First-principles data

With r2SCAN+rVV10, we obtain for BaK4P2 (No. 160) a bulk modulus (K) of 22 GPa, a shear modulus G of 11 GPa and a Young's modulus E of 28 GPa.
With r2SCAN, we obtain for RhPt (P4/mmm) a bulk modulus (K) of 279 GPa, a shear modulus G of 115 GPa and a Young's modulus E of 302 GPa.
With r2SCAN, we obtain for Re2P (No. 62) a bulk modulus (K) of 316 GPa, a shear modulus G of 197 GPa and a Young's modulus E of 489 GPa. As measured, it has a bulk modulus of 304 GPa (powder).